DFT results

We ran r2SCAN on Zr5Ge2 (space group C2/c) and found that its density ρ is 6.76 g/cm³, its energy above the convex hull of competing phases is 107 meV/atom, its cohesion energy is 5.76 eV per atom and its N(E_F) is 0.74 per eV per atom. We ran HSE06 with spin-orbit coupling on CdZn3Se4 (space group P-43m) and found that its difference between the direct and fundamental band gaps (HSE06+SOC) is 0.00 eV and its E_g(HSE06) − E_g(HSE06+SOC) is 0.14 eV. When Li2Se2 (space group P-1) is calculated with HSE06, the computed energy gap is 1.5 eV. We ran a hybrid's calculation of manganese's light (HSE06 ΔSCF on r2SCAN+U's structure, scaled to measurement) on clinopyroxene MgGeO3 and found that its emission energy E_em of Mn²⁺ is 1.843 eV. When K2Au3 (space group Immm) is calculated with r2SCAN, the density ρ is 8.24 g/cm³, the energy above the convex hull of competing phases is -32 meV/atom, the cohesion energy is 2.76 eV per atom and the N(E_F) is 0.20 per eV per atom. Experiment gives TaS2 (P63/mmc) a volume of 19.18 Å³/atom (diffraction). When 2H-TaS2 (space group P63/mmc) (no spin) is calculated with r2SCAN+rVV10, the average volume per atom is 19 A^3/atom. We ran HSE06 on palmierite-type Pb3V2O8 and found that its computed smallest direct gap is 4.36 eV. When SrAl2SiO3N2 (space group P212121) is calculated with r2SCAN, the average volume per atom is 13 A^3/atom. We ran HSE06 on CaFe2O4-type BaLa2O4 and found that its E_f is -3.2 eV per atom. We ran r2SCAN on Ag2CuTaTe4 (space group P-42m) and found that its B_0 is 24 GPa. When ScCu4Ag (space group F-43m) is calculated with r2SCAN, the computed energy gap is 0.0 eV. When Cu2HgGeSe2S2 (space group C2) is calculated with r2SCAN+rVV10, the E_f is -0.3 eV per atom. We ran HSE06 on Y16Mo15O48Te (space group P-1) (remark: the magnetic order is undecided) and found that its maximum atomic magnetic moment μ_max is 1.60 μB, its saturation magnetization is 0.02 T and its FM stabilisation energy against the most favourable competing order is -103 meV per magnetic atom. When NiV2Se4 (space group P-3m1) is calculated with r2SCAN+rVV10, the exfoliation energy per unit area is 25.8 meV/Å^2. When CaRu2B2C (space group I4/mmm) is calculated with r2SCAN, the E_f is -0.2 eV per atom. We ran r2SCAN+rVV10 on a NaInO2(10-14) slab (space group R-3m) and found that its E_vac − E_CBM (semilocal DFT) is 2.63 eV and its VBM depth below vacuum (semi-local functional) is 5.47 eV. When μ-Ta6Fe7 is calculated with r2SCAN, the net magnetization is 0.0 μB per atom. We ran r2SCAN on CuMg2GaS4 (space group Pmn21) and found that its average volume per atom is 21 A^3/atom. We ran r2SCAN on a dilute V impurity in FeB-type TiSi (space group Pnma) and found that its dilute heat of solution of V is -0.70 eV, its enthalpy of solution of V at saturation is 0.50 eV and its change in crystal volume on incorporating a single vanadium impurity is -3.6 Å³. Experiment gives PtO2 (Pa-3) a bulk modulus of 314 GPa. We ran r2SCAN+rVV10 on β-PtO2 and found that its B_0 is 244 GPa. When Hf3Ni3Zn2 (space group P63/mcm) is calculated with r2SCAN, the average volume per atom is 15 A^3/atom. When the (100) surface of AgIn2AsTe2 (space group I-4m2) is calculated with r2SCAN (remark: on (100), next to In and Te), the DFT-r2SCAN reaction barrier for H2 dissociation starting from the free molecule and clean surface is 0.554 eV, the transition-state (TS) energy for H2 splitting at the r2SCAN level is 0.55 eV and the E_ads(dissociated H2, adjacent fragments, r2SCAN) is 0.26 eV. When Ca2GaGeN (space group P21/m) is calculated with r2SCAN, the density ρ is 3.89 g/cm³, the energy above the convex hull of competing phases is -25 meV/atom and the cohesion energy is 3.98 eV per atom. We ran HSE06 on BiMn2O6 (space group P-31m) and found that its computed energy gap is 0.0 eV.